DFT results

N12-SX predicts that the (10-10) face of MgSSeZn (P6_3mc, no. 186) (slab thickness = 3.5 Å) has a calculated lowest direct bandgap of 3.897 eV.
r²SCAN gives Ba2GaOSr (P4/mmm, no. 123) a c33 of 71.03 GPa, a c44 of 23.81 GPa, a ν_H of 0.257, a polycrystalline longitudinal sound velocity of 3.678 km/s, a transverse acoustic velocity v_T in polycrystalline form of 2.105 km/s and a Debye temperature from elastic constants of 223.2 K.
TM gives V substituting for Al (4-fold site) in rhombohedral Al4C3 (R-3m) (1 in 36) (remark: doubtful) a calculated largest energy gap near the Fermi level of 1.089 eV. Experimentally, undoped Al4C3 (R-3m) has a band gap of 2.3 eV (single crystal, optical absorption).
r2SCAN+D3(BJ) predicts that the (010) face of CO2Rb (Pbam, no. 55) (slab thickness = 11.3 Å) has a surface energy σ of 1.60 J m-2.
PBEsol gives Co2Cu2Ni (I4mm, no. 107) a length of lattice vector a of 2.448 Å, a lattice parameter c of 17.99 Å, a theoretical density of 9.351 g/cm^3, a ⟨d_NN⟩ of 2.433 Å and a closest atom–atom distance of 2.409 Å.
HSE06+D3(BJ) gives Br2Ca3Cu2O4 (I4/mmm, no. 139) (remark: doubtful: it includes the strain energy of another functional's geometry) an E_form of -2.02 eV atom⁻¹.
r²SCAN gives the (100) surface of Ni2AuZn (I-4m2) (5.6 Å film) a workfunction of 4.86 eV.
LDA predicts that a neutral Ni vacancy in Al4MnNi2 (R-3m, no. 166) (28-site supercell) has a density of electronic states g(E) within roughly 0.4 eV on either side of the Fermi level of 0.603 states/eV per atom, a spin polarization P close to the Fermi level of -46.19 %, a total spin magnetic moment of the cell of 6.967 μ_B and a largest atomic spin magnetic moment of 2.126 μ_B.
r²SCAN gives the (10-11) face of AuIn4Ni2 (R-3m, no. 166) (slab thickness = 3.6 Å) a ⟨d_NN⟩ of 2.577 Å, a geometric slab thickness excluding atomic radii of 1.803 Å and a closest atom–atom distance of 2.540 Å.
SOGGA gives the (11-20) surface of MgLa3Al2 (P-3m1) (8.0 Å film) a density of electronic states g(E) within roughly 0.2 eV on either side of the Fermi level of 1.078 states/eV per atom.
PET-OMat-S (machine-learned potential) predicts that a neutral Si antisite on the Ti site (next to 3 Ni, 7 Si and 2 Ti) in HfNi3Si5Ti3 (Pm, no. 6) (supercell size: 24 atoms, reference: pure elements) (remark: doubtful: a label or description may not fit the structure that was computed) has a formation energy of 0.42 eV.
HSEsol predicts that ordered OsSi0.5Ge0.5 (P2_1, no. 4) has a photon energy at which the absorption coefficient reaches 10 μm⁻¹ of 1.509 eV, a reflectance R at λ = 589 nm of 45.08 %, a n(589 nm) of 4.877, an extinction coefficient at 589 nm of 0.991, a n(193 nm) of 3.374 and an extinction coefficient at 193 nm of 2.159.
PBEsol predicts that the (110) face of AuLa4Ru (C2/c, no. 15) (slab thickness = 13.9 Å) has a workfunction of 2.88 eV.
LDA gives Br2ClCs2Hg2I3 (Pm, no. 6) (remark: doubtful: it includes the strain energy of another functional's geometry) an E_form of -1.20 eV atom⁻¹.
r²SCAN predicts that Ga2VZn (I-4m2, no. 119) has a density of electronic states g(E) within roughly 0.2 eV on either side of the Fermi level of 0.434 states/eV per atom and an average Fermi velocity of 4.236 10⁵ m/s.
optPBE-vdW predicts that the (100) face of C4HfNb2V (I4/mmm, no. 139) (slab thickness = 11.1 Å) (remark: doubtful: it includes the strain energy of another functional's geometry) has a surface energy σ of 1.61 J m-2.
BEEF-vdW predicts that CaNbPd6 (P4/mmm) (remark: doubtful) has a density of electronic states g(E) within roughly 0.4 eV on either side of the Fermi level of 0.405 states/eV per atom.
PBEsol+D3(BJ) predicts that the (110) face of ordered MgS0.5Se0.5 (I-42d, no. 122) (slab thickness = 12.3 Å) has an E_vac − E_VBM of 6.36 eV.
r2SCAN+D3(BJ) gives N substituting for O (next to 4 Lu) in Lu2Ir2O7 (Fd-3m) (1 in 28) an energy of substitution of 5.00 eV.
HSE06 predicts that a neutral Pd-on-W antisite in WPd6Zn (P4/mmm) (32-atom cell, from the pure elements) (remark: doubtful: it includes the strain energy of another functional's geometry) has a formation energy of -0.13 eV.
r²SCAN predicts that Mg substituting for Sn (next to 4 Au and 2 Sb) in AuSn3Sb2 (I4/mmm) (1 in 15) has an energy of substitution of -0.45 eV.
WC predicts that NbPdTa (P4/nmm, no. 129) (remark: doubtful: it includes the strain energy of another functional's geometry) has an E_form of -0.27 eV atom⁻¹.
HSE06+D3(BJ) gives a substitutional Nb impurity at the Mo site (site 1 of 2) in ordered W0.5Mo0.5S2 (Cm, no. 8) (1 in every 6 substituted) (remark: doubtful) a calculated largest energy gap near the Fermi level of 0.518 eV, a total spin magnetic moment of the cell of 0.051 μ_B and a largest atomic spin magnetic moment of 0.076 μ_B. In the lab, undoped W0.5Mo0.5S2 (alloy, P63/mmc) shows a band gap of 1.4 eV (photoluminescence at ambient conditions).
PBEsol+DMFT predicts that a neutral S vacancy (site 1 of 4) in KS8V5 (C2/m, no. 12) (28-site supercell) has a largest lasting magnetic moment of any d shell in the paramagnetic regime of 2.594 μ_B and a highest instantaneous on-site magnetic moment of the d electrons of 2.857 μ_B.
HSE06 predicts that the (11-20) face of CNNb2 (P6_3/mmc, no. 194) (slab thickness = 6.2 Å) has a workfunction of 3.73 eV.
r²SCAN predicts that SSeSn (F-43m, no. 216) has a length of lattice vector a of 10.70 Å.
r²SCAN gives AlCNSi (P3m1, no. 156) a volume per atom of 10.4 Å³/atom.
r²SCAN predicts that the (001) face of rutile HfO2 (slab thickness = 8.0 Å) has an E_vac − E_CBM of 1.66 eV. In experiments on HfO2 (phase not stated), the electron affinity is 2.7 eV.
r2SCAN+rVV10 gives a substitutional Au impurity at the Rh site in Co2RhTi (P4/mmm, no. 123) (1 in every 8 substituted) a density of electronic states g(E) within roughly 0.4 eV on either side of the Fermi level of 1.052 states/eV per atom.
LDA predicts that a substitutional Cl impurity at the Br site (2-fold site) in Br3K (R-3m, no. 166) (1 in every 24 substituted) has an energy of substitution of 0.21 eV.
r2SCAN+SOC predicts that LiTlHgTe2 (C2/m) (remark: doubtful: it includes the strain energy of another functional's geometry) has an E_form of -0.51 eV atom⁻¹.
HSE06 predicts that a substitutional Ca impurity at the Mg site (4-fold site) in Mg2S5TeZn4 (P3, no. 143) (1 in every 6 substituted) has a calculated largest energy gap near the Fermi level of 3.317 eV and a calculated ε(lowest unoccupied) − ε(highest occupied) of 3.317 eV.